DFT results

NbNaO2 (P6_3/mmc) | r2SCAN+rVV10 | mean atomic volume 10.8 Å3/atom; vs observed: volume 11.01 Å³/atom (diffraction)
HgSe (C2/c) | r2SCAN+D4 | mean atomic volume 27.6 Å3/atom; vs observed: HgSe (F-43m): volume 28.15 Å³/atom (diffraction)
Hf2CS2 (P-3m1) | r²SCAN | mean atomic volume 18.6 Å3/atom
Ga3Pd2La (P6/mmm) | r²SCAN | mean atomic volume 18.3 Å3/atom; vs observed: volume 18.29 Å³/atom (diffraction)
ordered In0.5Al0.5Sb (P-4m2) | r²SCAN | mean atomic volume 32.1 Å3/atom
Zn2CuPd2Na (Cmmm) | r²SCAN | mean atomic volume 16.4 Å3/atom
ZrCdF6 (Fm-3m) | GGA-PBE | mean atomic volume 19.6 Å3/atom
CuLi7F9 (Cm) | r²SCAN | mean atomic volume 8.9 Å3/atom
Bi2TlNaK2 (Ibam) | r2SCAN+rVV10 | mean atomic volume 36.1 Å3/atom
Be3ZrN3 (P-6m2) | r²SCAN | mean atomic volume 8.4 Å3/atom
ScNiSi2 (Immm) | r²SCAN | mean atomic volume 14.7 Å3/atom
IrLa2I2 (R-3m) | r2SCAN+rVV10 | mean atomic volume 34.5 Å3/atom
Ta2S4I (P-3m1) | r2SCAN+rVV10 | mean atomic volume 22.1 Å3/atom
La2MnP2F2 (P-4m2) | r²SCAN | mean atomic volume 19.4 Å3/atom
CoNiSr2O6 (C2/m) | r²SCAN | mean atomic volume 11.4 Å3/atom
SnNi3Li2O8 (C2/m) | r2SCAN+U | mean atomic volume 10.2 Å3/atom
ZnSiF6 (R-3) | r²SCAN | mean atomic volume 11.0 Å3/atom
La4As3 (I-43d) | r²SCAN | mean atomic volume 28.0 Å3/atom
HT-PtTiGe | r²SCAN | mean atomic volume 15.6 Å3/atom
Li2Si2O5 (Ccc2) | GGA-PBEsol | mean atomic volume 11.4 Å3/atom; vs observed: volume 11.23 Å³/atom (293 K, diffraction)
YGeTe (P4/nmm) | r2SCAN+rVV10 | mean atomic volume 25.1 Å3/atom
La4Ge3 (I-43d) | GGA-PBE | mean atomic volume 29.5 Å3/atom
Cr3LiO8 (R3) | r²SCAN | mean atomic volume 12.4 Å3/atom
CeCoF6 (R-3) | r2SCAN+U | mean atomic volume 15.8 Å3/atom
Al3PtHf2 (P6_3/mmc) | r²SCAN | mean atomic volume 16.8 Å3/atom
Os4YB4 (P4_2/nmc) | GGA-PBE | mean atomic volume 12.0 Å3/atom
CoF4 (P-1) | r2SCAN+U | mean atomic volume 11.6 Å3/atom
GdNaF4 (P3) | GGA-PBE | mean atomic volume 13.1 Å3/atom
BiTl3Se4 (I-43m) | r2SCAN+rVV10 | mean atomic volume 28.5 Å3/atom
defect chalcopyrite Ga2MgSe4 | HSE06 | mean atomic volume 25.9 Å3/atom
MgZn2-type Os2Lu | LDA | mean atomic volume 16.7 Å3/atom
Ru3Na6O10 (P1) | r²SCAN | mean atomic volume 12.0 Å3/atom